First-principles data

At the HSE06+D3(BJ) level, $\mathrm{V_{S}}^{×}$ (site 2 of 4) in TaSn$_3$S$_8$ in P2/m, #10 (cell size N$_{atoms}$ = 24) shows a N(E) within ~0.4 eV of E$_F$ of 0.115 states/eV per atom.
Experiment gives RbMnP (P4/nmm) an ordered moment of 3.87 μB (powder, for Mn, 12.5 K, neutron diffraction). According to LDA, RbMnP in P4/nmm, #129 (remark: doubtful: the run may have ended in a false, metastable or unconverged electronic or spin state) has a N(E) within ~0.4 eV of E$_F$ of 0.782 states/eV per atom, a spin polarization P close to the Fermi level of -44.55 % and a largest local spin magnetic moment μ$_{spin}$ of 1.892 μB.
According to HISS, $\mathrm{N_{i}}^{×}$ in C15 LuRh$_2$ (cell size N$_{atoms}$ = 24) has a N(E) within ~0.4 eV of E$_F$ of 0.528 states/eV per atom.
According to HSE06, a neutral O vacancy (site 9 of 9) in YZr4O9 in P1 (28-atom cell) has a N(E) within ~0.4 eV of E$_F$ of 0.022 states/eV per atom.
At the SG4 level, a neutral Ag vacancy (site 6 of 8) in Ag8CuIn3 in P3m1 (48-atom cell) (remark: doubtful: the cells may differ in a second way, such as a distortion that only some of them made, so their differences needn't come from the stated change) shows a N(E) within ~0.4 eV of E$_F$ of 0.307 states/eV per atom.
At the rVV10 level, $\mathrm{V_{Pt}}^{×}$ in Mg$_3$Pt$_2$PdGa$_3$ in P31m, #157 (cell size N$_{atoms}$ = 27) shows a N(E) within ~0.4 eV of E$_F$ of 0.342 states/eV per atom.
According to PBEsol, $\mathrm{V_{Sb}}^{×}$ in TiMn$_2$Sb in Fm$\bar{3}$m, #225 (cell size N$_{atoms}$ = 32) has a N(E) within ~0.4 eV of E$_F$ of 0.602 states/eV per atom, a spin polarization P close to the Fermi level of -44.49 %, a total spin magnetic moment of the cell of 12.84 μB and a largest local spin magnetic moment μ$_{spin}$ of 1.869 μB.
According to r2SCAN, $\mathrm{Pd_{Cr}}$ in L12-ordered CrPt$_3$ (dopant: Pd, 12.5%) has a N(E) within ~0.4 eV of E$_F$ of 1.151 states/eV per atom, a spin polarization P close to the Fermi level of 39.95 %, a total spin magnetic moment of the cell of 20.26 μB and a largest local spin magnetic moment μ$_{spin}$ of 3.200 μB.
According to PBEsol, $\mathrm{Zn_{Ag}}$ (5-fold site) in La$_2$Ag$_3$InAl$_4$ in P$\bar{4}$m2, #115 (site fraction 1/12) has a N(E) within ~0.4 eV of E$_F$ of 0.453 states/eV per atom.
At the WC level, L12 VRh$_3$ shows a N(E) within ~0.4 eV of E$_F$ of 0.753 states/eV per atom.
At the PBEsol level, $\mathrm{V_{Au}}^{×}$ (next to 3 Au, 4 Ca, 3 In and 1 Pd) in Ca$_2$PdAu$_3$In$_2$ in P3m1, #156 (cell size N$_{atoms}$ = 32) shows a N(E) within ~0.4 eV of E$_F$ of 0.450 states/eV per atom.
According to r2SCAN+rVV10, a neutral B vacancy (3-fold site) in Ti2NbB4 in Immm (35-atom cell) has a N(E) within ~0.4 eV of E$_F$ of 0.339 states/eV per atom.